Simulation summary

Measurements on unstrained FeGe2 (tetragonal, I4/mcm) find a density of 7.7 g/cm³. According to GGA-PBEsol, FeGe2 (Fmmm) (-1% biaxial strain in the (001) plane) has a unit-cell parameter a of 4.909 angstrom, a b-axis lattice constant of 8.150 angstrom, a lattice parameter c of 8.165 angstrom, a ρ of 8.178 g/cc, a mean NN distance of 2.485 angstrom and a minimum first-shell distance around Ge of 2.499 angstrom.
In the lab, unstrained ZnS (10-layer polytype, P63mc) shows a volume of 19.76 Å³/atom (diffraction). At the PET-MAD-S 1.6+D3(BJ) (machine-learned potential) level, 10H-zinc sulphide (+1.5% equibiaxial strain in (0001)) shows a V/N of 19.7 A^3/atom.
At the revPBE level, orthorhombic VTiO4 (Cmmm) (with the lattice vectors of GeTiO4) shows a DOS within ~0.2 eV of EF of 0.526 states/eV per atom, a spin polarisation of the electronic states near the Fermi level of 99.98 % and a largest on-site spin moment of 0.946 Bohr magnetons.
At the SevenNet-0 (machine-learned potential) level, tetragonal YMoSi (P4/nmm) (remark: doubtful: the cell is unstable against strain in DFT) shows an elastic stiffness coefficient c44 of 34.84 GPa and a Poisson's ratio (Hill) of 0.358.
According to GGA-PBEsol, orthorhombic Fe3CoPt3Ni5 (Pmm2) (+3% biaxial strain parallel to (001), zero out-of-plane strain) (remark: doubtful) has an E(ε) − E(0) of 31.18 meV per atom.
At the GGA-PBEsol level, rhombohedral Ba3Mn2Se8 (R-3m) shows a magnetic moment per atom of 0.31 Bohr magnetons per atom.
At the LDA level, an atomically thin sheet of Al2InGaTeSe3 shows a unit-cell parameter a of 3.836 angstrom, a b-axis lattice constant of 6.649 angstrom, a mean NN distance of 2.472 angstrom, a height difference Δz between the highest and lowest atoms of 5.107 angstrom, a minimum first-shell distance around Ga of 2.490 angstrom and a longest Ga bond length in the first coordination shell of 2.634 angstrom.
At the optB88-vdW level, hexagonal Al2B2N3Sb (P-6m2) shows a V/N of 14.4 A^3/atom.
According to LDA, Pd2Au2In3Sn (Amm2) (+2.4% uniaxial strain along [001], other dimensions held) has a DOS within ~0.4 eV of EF of 0.337 states/eV per atom and a σ_uniaxial (tensile > 0) of 3.461 GPa.
According to r2SCAN+D3(BJ), orthorhombic TiGeO4 (Cmmm) has a V/N of 9.8 A^3/atom.
As measured, unstrained NiSi (Pnma) has a volume of 12.15 Å³/atom (diffraction). According to MACE-MPA-0 (machine-learned potential), orthorhombic nickel monosilicide (Pmmn) (-2.4% uniaxial deformation along [010]) (remark: doubtful: it relaxed to a cell whose proportions differ from the given one's by over 8%) has a V/N of 11.5 A^3/atom.
When unstrained RuAs2 (Pnnm) is measured, the optical gap is 0.8 eV (300 K, direct, approximate). At the GW (G0W0 from PBEsol) level, marcasite-type ruthenium diarsenide (Pnnm) (+3% equibiaxial strain in (001)) shows a theoretical bandgap of 0.60 eV.